Calculated properties

formula, symmetry, case, measured, functional, remark, result
hexagonal TiCoGe, P-62m, -, -, LDA (VWN), -, net spin moment 0.00 μ_B/atom
rhombohedral PbSnCl4, R-3m, -1.2% biaxial strain in the (11-20) plane, -, MACE-MPA-0 (machine-learned potential), -, energy relative to the unstrained structure 1.194 meV/atom; direction-averaged in-plane stress σ_ip (positive for tension) -0.564 GPa
tetragonal Sr2HfTiO6, P4/mmm, -, -, DFT (r2SCAN), -, volume 12.9 Å³/atom
orthorhombic La3Si2N3O4, Immm, +2.25% biaxial strain in the (001) plane, -, DFT-PBE, doubtful, orientationally averaged effective hole mass (harmonic average) 2.086 m_0
rhombohedral GaAlAsSb, R3m, -, -, PET-OMAD-S+D3(BJ) (machine-learned potential), -, polycrystalline shear modulus in the Voigt-Reuss-Hill approximation 31.96 GPa; Young's modulus (Voigt–Reuss–Hill average) 81.87 GPa; elastic stiffness constant C11 111.4 GPa; elastic stiffness constant C12 39.82 GPa; elastic stiffness constant C13 34.60 GPa; elastic stiffness constant C33 119.5 GPa
ScTaO4, P-1, "+1.5% uniaxial strain along [100], other dimensions held", -, DFT-PBEsol, -, static relative permittivity 20.8
cubic CuAl3, Pm-3m, -, -, MACE-MPA-0 (machine-learned potential), -, formation enthalpy -0.03 eV/atom
triclinic Ba6TiV5O18, P1, -, -, PBE+U, -, largest atomic spin magnetic moment 1.810 Bohr magnetons
K2PtCl6-type Rb2TiCl6, -, -, volume 27.13 Å³/atom (diffraction), PET-MAD-S 1.6 (machine-learned potential), -, volume 27.9 Å³/atom
trigonal CsAu3Se2, P-3m1, on the lattice of RbAu3Se2, -, MACE-MPA-0 (machine-learned potential), -, polycrystalline shear modulus in the Voigt-Reuss-Hill approximation 5.33 GPa; Young's modulus (Voigt–Reuss–Hill average) 13.87 GPa; elastic stiffness constant C11 21.49 GPa; elastic stiffness constant C12 10.12 GPa; elastic stiffness constant C13 9.50 GPa; elastic stiffness constant C33 11.00 GPa
tetragonal Cs3Ca2Cl7, I4/mmm, -, -, DFT-PBEsol, -, CBM effective mass 0.42 m_0
LiNbO3-type MnSnO3, -, -4.5% biaxial strain in the (0001) plane, -, DFT-PBEsol, -, largest atomic spin magnetic moment 4.237 Bohr magnetons; energy relative to the unstrained structure 45.84 meV/atom; direction-averaged in-plane stress σ_ip (positive for tension) -13.54 GPa